At the r2SCAN+D3(BJ) level, Pb substituting for Bi (5-fold site) in BiSbSe3 in Pmn21 (1 in 8) shows a unit-cell parameter a of 4.044 Å, a b of 12.25 Å, a c of 11.36 Å, a mean dopant-site bond length (CN = 5) of 3.003 Å and a change in average atomic volume of 0.044 %. At the r2SCAN level, Fe substituting for Ti (6-fold site) in Ti4AlN3 in P63/mmc (4.17% Fe) shows a unit-cell parameter a of 2.981 Å, a c of 23.39 Å, a mean dopant-site bond length (CN = 6) of 2.150 Å and a change in average atomic volume of -0.051 %. At the r2SCAN level, MgCdHgS3 in Cm shows a unit-cell parameter a of 21.38 Å, a b of 4.130 Å and a c of 6.707 Å. According to PBEsol, MgO2 in Pa-3, No. 205 has a unit-cell parameter a of 4.836 Å. Experimentally, MgO2 (Pa-3) has a = 4.839 Å (nanostructure, powder XRD matched to a JCPDF card). According to r2SCAN, TiAlNb2C4 in P-1, No. 2 has a unit-cell parameter a of 3.108 Å, a b of 5.355 Å and a c of 5.397 Å. At the r2SCAN level, a Ni_Cu center in Ba2IrCuO6 in Fm-3m, No. 225 (1 in 4) shows a unit-cell parameter a of 8.059 Å, a mean dopant-site bond length (CN = 6) of 2.081 Å and a change in average atomic volume of -0.264 %. At the r2SCAN level, LaMo2Si2C in P4/mmm shows a unit-cell parameter a of 4.236 Å and a c of 5.480 Å. At the r2SCAN level, an Al_Pb center (site 4 of 4) in Pb7STe6 in P-1, No. 2 (1 in 14) shows a unit-cell parameter a of 4.622 Å, a b of 7.878 Å, a c of 13.57 Å and a change in average atomic volume of 0.237 %.